| Compound | Space group | Functional | Volume [Å³/atom] | lab value |
|---|---|---|---|---|
| K2PbCdCl6 | P4mm | r2SCAN+rVV10 | 31.8 | - |
| Pd₁₂V | Im3̄ | r2SCAN | 15.2 | - |
| AgCa₃Ge₃ | Cmcm | r2SCAN | 23.6 | - |
| CuHfMo | P4/nmm | r2SCAN | 16.1 | - |
| Cu₆GeZn₈ | R3̄ | r2SCAN | 14.2 | - |
| Na₂O₇Pu₂ | C2/m | r2SCAN+U | 14.3 | - |
| AsBa₃N | P6₃/mmc | r2SCAN+rVV10 | 29.8 | - |
| La4CoBi | C2/c | r2SCAN | 31.5 | - |
| AgKSe₃Ti | P2₁/m | r2SCAN+rVV10 | 23.8 | - |
| BaZnGe | P63/mmc | r2SCAN | 27.6 | volume = 27.68 Å³/atom (diffraction) |
| Ga₂HoPd | Cmcm | r2SCAN | 18.1 | - |
| Au₃Pd₄Zn | I4/mmm | r2SCAN | 15.7 | - |
| AcAgPb₂S₄ | Cmcm | r2SCAN+rVV10 | 25.6 | - |
| AuInZr | P6₃/mmc | r2SCAN | 20.1 | - |
| Cl₈CsUZn₂ | R3̄ | r2SCAN+U | 29.4 | - |
| TiV₂ | P6₃/mmc | r2SCAN | 14.9 | - |
| Mn3CoNi12 | P4/mmm | r2SCAN | 11.0 | - |
| Na3InCr2O6 | C2/m | r2SCAN+U | 10.9 | - |
| CrF₁₀Fr₂H₄ | P2₁/c | r2SCAN+U | 15.3 | - |
| La₇NiPt₄ | Cm | r2SCAN | 29.1 | - |
| LaNiN3 | Cmmm | r2SCAN | 13.1 | - |
| LaRuSbO | P4/nmm | r2SCAN | 20.2 | - |
| Ga₄LaRh | Pmma | r2SCAN | 18.9 | - |
| PtZr₄ | I4/m | r2SCAN | 21.1 | - |